Computed values

Q: What does HSE06+D3(BJ) give for VPtSe3Te (space group Cm)?
A: The calculated band gap is 0.0 eV.

Q: What does DFT-PBEsol give for SnNiCuAg (space group Pmmm)?
A: The heat of formation is 0.0 eV atom⁻¹.

Task: estimate the revTPSS result for MgPtGa (space group I4mm).
Answer: average volume per atom 16 Å³/atom

Q: What does DFT-PBEsol give for Sn₈PdAgNi₄ (space group C2/m) (-3% biaxial strain in the (001) plane, other dimensions held)?
A: The average DOS within approximately ±0.4 eV of the Fermi level is 0.323 states/eV per atom, the strain energy per atom is 28.56 meV/atom and the average in-plane stress (tensile positive) is -8.580 GPa.

Q: What does TM give for IrOs₅ (space group Amm2) (remark: doubtful: it includes the strain energy of another functional's geometry)?
A: The heat of formation is 0.0 eV atom⁻¹.

Q: What does r2SCAN+D3(BJ) give for SiSe₂ (silicon diselenide) (space group P-3m1)?
A: The average volume per atom is 21 Å³/atom.
Measurements on SiSe2 (Ibam) find a volume of 28.28 Å³/atom (diffraction).

Task: estimate the DFT-HSE06 result for IrZnF₆ (space group P-31c).
Answer: heat of formation -1.9 eV atom⁻¹

Task: estimate the PET-OMAD-S (machine-learned potential) result for CdCaBaSb₂ (space group Cmc2₁) (+2% uniaxial strain along [100]).
Answer: strain energy per atom 2.279 meV/atom and uniaxial normal stress (compression negative) 1.121 GPa

Q: What does SCAN+rVV10 give for LiCaP (space group P6₃/mmc)?
A: The electron effective mass is 0.52 m_e.

Q: What does DFT-r2SCAN give for Zn₆Fe (space group Fm-3m) (+3% biaxial strain in the (111) plane)?
A: The net magnetization is 0.2 Bohr magnetons per atom.

Q: What does DFT (LDA) give for CoTeBr (space group P3m1)?
A: The frequency of the lowest Γ-point optical mode (negative values denote imaginary frequencies) is 116.9 cm-1.

Task: estimate the rev-vdW-DF2 result for a two-dimensional structure of SnSeTe (+2% biaxial strain in its plane).
Answer: strain energy per atom 6.267 meV/atom and avg. in-plane σ2D (tension > 0) 2.046 N/m

Q: What does BLYP give for Al₂AuLiSe₄ (space group I-42m) (remark: doubtful)?
A: The harmonic average of the effective mass of holes over crystal directions is 0.964 m_e.

Task: estimate the PET-OMAD-S (machine-learned potential) result for LaLi₂Si₂ (space group P4/mmm) (remark: without LO-TO splitting).
Answer: ω_max(Γ) 384 cm-1

Task: estimate the rev-vdW-DF2 result for Mo₃S₄Se₂ (space group Cm) (at 2 GPa) (remark: doubtful).
Answer: electron effective mass 0.59 m_e

Task: estimate the SCAN result for Pb₄BaTe₅ (space group Immm) (remark: doubtful).
Answer: electron effective mass 0.16 m_e

Q: What does DFT-r2SCAN give for AlWTiC (space group P-6m2) (-0.5% uniaxial strain along [1-100])?
A: The mean lateral strain ε_lat is 0.121 %.

Task: estimate the DFT-PBEsol result for Hf2FeSi (space group Amm2).
Answer: average volume per atom 16 Å³/atom

Task: estimate the DFT-PBEsol result for FePtB2 (space group Amm2).
Answer: heat of formation -0.1 eV atom⁻¹

Task: estimate the DFT-PBEsol result for SnMg₃Se₂Te₂ (space group R3m) (+2.4% biaxial strain in the (11-20) plane, other dimensions held).
Answer: electron effective mass 0.24 m_e

Q: What does mBEEF give for AlRu₂Lu₃ (space group P4/mmm) (remark: doubtful: it includes the strain energy of another functional's geometry)?
A: The heat of formation is -0.5 eV atom⁻¹.

Q: What does DFT (LDA) give for ordered Sc₂Cd₀.₅Zn₀.₅Cu (space group R-3m) (-0.75% biaxial strain in the (0001) plane)?
A: The average DOS within approximately ±0.2 eV of the Fermi level is 0.946 states/eV per atom.

Task: estimate the mTASK result for CoOF (cobalt oxyfluoride) (space group P4₁2₁2) (spins parallel).
Answer: highest spin moment of any atom 3.225 μ_B

Q: What does DFT-PBEsol give for WNbSi₃C₅ (space group P3m1)?
A: The heat of formation is 0.1 eV atom⁻¹.

Q: What does r2SCAN+D3(BJ) give for Cd₃Ru₂Y (space group P6/mmm) (at 10 GPa)?
A: The calculated band gap is 0.0 eV.

Q: What does SevenNet-l3i5+D3(BJ) (machine-learned potential) give for KAlZr2O6 (space group Pmmm)?
A: The frequency of the lowest Γ-point optical mode (negative values denote imaginary frequencies) is 36.40 cm-1.

Task: estimate the DFT (LDA) result for Ni₃Mn₃Fe (space group R3m) (-1.6% uniaxial strain along [0001]).
Answer: average DOS within approximately ±0.2 eV of the Fermi level 1.482 states/eV per atom

Q: What does DFT-PBEsol give for TaV2Ge2 (space group P4/mbm) (-1% uniaxial strain along [100])?
A: The spectral reflectance at 589 nm is 53.56 %, the refractive index at 589 nm is 3.248, the 589 nm extinction coefficient is 3.151, the refractive index at 193 nm is 2.147 and the 193 nm extinction coefficient is 2.759.

Task: estimate the rev-vdW-DF2 result for S (sulphur) (space group P3₂21) (remark: doubtful: it relaxed to a cell whose proportions differ from the given one's by over 8%).
Answer: harmonic average of the effective mass of holes over crystal directions 1.540 m_e

Q: What does MS-PBEl give for 1T-vanadium ditelluride (spins ferromagnetic)?
A: The net magnetization is 0.4 Bohr magnetons per atom.

Task: estimate the PET-OMAD-S (machine-learned potential) result for InZn₂P₂ (space group I4/mmm) (remark: without LO-TO splitting).
Answer: ω_max(Γ) 259 cm-1

Task: estimate the PET-OMat-S (machine-learned potential) result for Ga₃Co₄Mo (space group I4/mmm) (remark: without LO-TO splitting).
Answer: ω_max(Γ) 248 cm-1